rhombohedral AlF₃
functional: PBEsol
remark: doubtful
Poisson's ratio (Hill average): -0.010

rock-salt MgSe (Fm-3m), at 6 GPa
functional: PBEsol
Poisson's ratio (Hill average): 0.245
longitudinal speed of sound in a polycrystal: 5.936 km/s
transverse speed of sound in a polycrystal: 3.451 km/s
elastic Debye temperature: 429.4 K

BN (No. 216), at a pressure of 6 GPa
functional: PBEsol
Poisson's ratio (Hill average): 0.131
longitudinal speed of sound in a polycrystal: 16.23 km/s
transverse speed of sound in a polycrystal: 10.58 km/s
elastic Debye temperature: 1923 K
experimental value: BN (F-43m): Poisson's ratio 0.12 (single crystal, dense-aggregate value from single-crystal elastic constants); BN (zinc blende, F-43m) at ambient pressure: transverse speed of sound 10780 m/s (average calculated from measured elastic moduli); BN (zincblende, F-43m) at ambient pressure: longitudinal speed of sound 16420 m/s (orientational average, from measured elastic moduli), Debye temperature 1700 K

Si, at a pressure of 8 GPa
functional: PBE
Poisson's ratio (Hill average): 0.274
longitudinal speed of sound in a polycrystal: 9.180 km/s
transverse speed of sound in a polycrystal: 5.119 km/s
elastic Debye temperature: 636.6 K
experimental value: Si (Fd-3m) at ambient pressure: longitudinal speed of sound 9050 m/s (average value), transverse speed of sound 5.34 km/s, Debye temperature 645 K (single crystal, 280 K); Si (diamond, Fd-3m) at ambient pressure: Poisson's ratio 0.27 (single crystal, 300 K)

CsCl-type RbCl
functional: PBEsol
Poisson's ratio (Hill average): 0.259
longitudinal speed of sound in a polycrystal: 3.248 km/s
transverse speed of sound in a polycrystal: 1.853 km/s
elastic Debye temperature: 198.7 K
experimental value: RbCl (Fm-3m): Poisson's ratio 0.3 (polycrystal, 298 K), longitudinal speed of sound 3.08 km/s (298 K), Debye temperature 165 K (calorimetric, limit T to 0 K); RbCl (rock salt, Fm-3m): transverse speed of sound 1.662 km/s (300 K, Hill average from single-crystal stiffnesses, ultrasonic pulse)

Ge, at a pressure of 4.5 GPa
functional: PBEsol
Poisson's ratio (Hill average): 0.254
longitudinal speed of sound in a polycrystal: 5.313 km/s
transverse speed of sound in a polycrystal: 3.053 km/s
elastic Debye temperature: 362.9 K
experimental value: Ge (Fd-3m) at ambient pressure: Poisson's ratio 0.278 (close to -s12/s11, cube-axis value), longitudinal speed of sound 5400 m/s, or 5.4 km/s (low frequency), Debye temperature 374 K; Ge (cubic, Fd-3m) at ambient pressure: transverse speed of sound 3.2 km/s

bcc K
functional: PBE
Poisson's ratio (Hill average): 0.348
experimental value: Poisson's ratio 0.35 (bcc, 298 K, annealed)

BeTe (F-43m), at 2 GPa
functional: PBEsol
Poisson's ratio (Hill average): 0.243
longitudinal speed of sound in a polycrystal: 4.847 km/s
transverse speed of sound in a polycrystal: 2.824 km/s
elastic Debye temperature: 335.8 K

Mo₃Al (No. 71)
functional: PBEsol
Poisson's ratio (Hill average): 0.302
longitudinal speed of sound in a polycrystal: 6.523 km/s
transverse speed of sound in a polycrystal: 3.474 km/s
elastic Debye temperature: 467.5 K

rock-salt ScN (No. 225)
functional: PBEsol
Poisson's ratio (Hill average): 0.190
longitudinal speed of sound in a polycrystal: 9.981 km/s
transverse speed of sound in a polycrystal: 6.174 km/s
elastic Debye temperature: 908.1 K
experimental value: Debye temperature 721 K

rock-salt SrS (No. 225), at a pressure of 8 GPa
functional: PBEsol
Poisson's ratio (Hill average): 0.288
longitudinal speed of sound in a polycrystal: 5.821 km/s
transverse speed of sound in a polycrystal: 3.176 km/s
elastic Debye temperature: 367.4 K

ZrW2 (Fd-3m)
functional: PBEsol
Poisson's ratio (Hill average): 0.325
longitudinal speed of sound in a polycrystal: 4.992 km/s
transverse speed of sound in a polycrystal: 2.540 km/s
elastic Debye temperature: 322.4 K

inverse perovskite Ti₃InC
functional: LDA
Poisson's ratio (Hill average): 0.252
longitudinal speed of sound in a polycrystal: 7.028 km/s
transverse speed of sound in a polycrystal: 4.049 km/s
elastic Debye temperature: 550.2 K

NaCl-type CsH
functional: revTPSS
Poisson's ratio (Hill average): 0.288
longitudinal speed of sound in a polycrystal: 2.641 km/s
transverse speed of sound in a polycrystal: 1.440 km/s
elastic Debye temperature: 149.7 K

cubic KZnF₃
functional: PBEsol
Poisson's ratio (Hill average): 0.305
longitudinal speed of sound in a polycrystal: 5.694 km/s
transverse speed of sound in a polycrystal: 3.015 km/s
elastic Debye temperature: 423.9 K
experimental value: Poisson's ratio 0.289 (cubic perovskite, 295 K, Hill average of measured single-crystal elastic constants, ultrasonic pulse), longitudinal speed of sound 5.733 km/s (cubic perovskite, 295 K, isotropic Hill average of measured single-crystal elastic constants, ultrasonic pulse), transverse speed of sound 3.121 km/s (cubic perovskite, 295 K, isotropic Hill average of measured single-crystal elastic constants, ultrasonic pulse), Debye temperature 437.3 K (cubic perovskite, 295 K, from elastic constants, from Hill-average sound velocities, ultrasonic pulse)

rock-salt CaSe (No. 225)
functional: PBEsol
Poisson's ratio (Hill average): 0.228
longitudinal speed of sound in a polycrystal: 5.019 km/s
transverse speed of sound in a polycrystal: 2.980 km/s
elastic Debye temperature: 334.4 K